First-principles data

compound  space group  system  expt.  theory  remark  result
TaNbN  P4/nmm  +2% biaxial strain in the (110) plane  -  LAK  -  theoretical energy band gap 0.00 eV
orthorhombic Al2B2N3P  No. 38  -  -  MACE-MPA-0 (machine-learned potential)  -  atomic volume 9.9 Å³ per atom
Mg2Sn  Fm-3m  on the lattice of Mg2Pb  unstrained Mg2Sn (antifluorite, Fm-3m): highest zone-centre phonon 221 cm⁻¹ (ceramic, 300 K, Raman spectroscopy)  DFT (PBE)  without LO-TO splitting  ω_max(Γ) 194 cm⁻¹
orthorhombic ordered Sn0.5Ge0.5Se  No. 31  -  -  HSE06@PBE  -  theoretical direct band gap 1.258 eV
V3MoNi8  C2/m  +2.4% shear strain between [001] and [010]  -  DFT (PBEsol)  -  mean nearest-neighbour (NN) spacing 2.474 angstrom; smallest first-neighbour distance of nickel 2.466 angstrom; longest center-to-vertex distance in the Ni coordination polyhedron 2.576 angstrom
rhombohedral Cs4Mn3NiF12  No. 166  -  -  PBE+U  -  atomic volume 17.9 Å³ per atom
orthorhombic CoIrAl2  No. 51  -  -  DFT (PBE)  -  density of states within about 0.2 eV of the Fermi energy 0.401 states/eV per atom
tetragonal Hf2Si2PBr  No. 99  in the Hf2Si2PCl lattice  -  DFT (PBE)  -  mean nearest-neighbour (NN) spacing 2.652 angstrom; ⟨d⟩ from the Br site to its 5 NNs 2.760 angstrom
hexagonal HfZrVRe3  No. 186  -  -  DFT-LDA  -  density of states within about 0.4 eV of the Fermi energy 0.817 states/eV per atom
trigonal Cs2TiWCl6  No. 164  -  -  PET-MAD-S 1.6 (machine-learned potential)  -  atomic volume 26.6 Å³ per atom
monoclinic W4Hf3Si5  No. 8  (001)-plane biaxial strain: -1.5%  -  DFT (PBE)  -  lattice parameter a 10.48 angstrom; lattice parameter b 4.374 angstrom; length of lattice vector c 8.635 angstrom; mass per unit volume 11.85 g/cm3; mean nearest-neighbour (NN) spacing 2.534 angstrom; smallest first-neighbour distance of hafnium 2.682 angstrom
cubic ordered InSb0.25P0.75  No. 215  (001)-plane biaxial strain: +3%  -  PET-OMAD-S (machine-learned potential)  -  strain energy per atom 10.53 meV/atom; mean in-plane stress (negative in compression) 1.956 GPa
tetragonal ordered Zr0.5Ti0.5S2  No. 115  at 16 GPa  -  DFT-LDA  -  lattice parameter a 4.094 angstrom; length of lattice vector c 5.871 angstrom; mass per unit volume 4.511 g/cm3; mean nearest-neighbour (NN) spacing 2.396 angstrom; smallest first-neighbour distance of titanium 2.356 angstrom; longest center-to-vertex distance in the Ti coordination polyhedron 2.356 angstrom
cubic CSiO4  No. 216  -  -  AM05  -  bulk modulus K 172 GPa
TiFeO3  R3c  -0.5% biaxial strain in the (0001) plane  unstrained TiFeO3 (R-3): ordered moment 4 μB (for Fe, approximate, neutron diffraction)  DFT (PBE)  -  maximum site-projected spin moment 3.415 Bohr magnetons; strain energy per atom 0.517 meV/atom; mean in-plane stress (negative in compression) -1.383 GPa
monoclinic TiGeSiO6  No. 3  -3.6% uniaxial deformation along [001]  -  DFT (r2SCAN)  -  reciprocal of the direction-averaged inverse hole effective mass 2.362 m0; strain energy per atom 5.273 meV/atom; uniaxial stress (tension positive) -2.663 GPa